{"formula": "delafossite AgAlO2", "sg": "R-3m", "lab value": "AgAlO2 (P63/mmc): volume 11.09 Å³/atom (diffraction)", "xc": "r²SCAN+D4", "atomic volume [A^3/atom]": 10.9}
{"formula": "Zr3S2Te4", "sg": "P3m1", "case": "hafnium dopant on a zirconium site (site 2 of 3), substitution level 1/12", "xc": "r²SCAN+D3(BJ)", "remark": "doubtful", "density of states N(E) averaged over approximately EF ± 0.4 eV [states/eV per atom]": 0.197}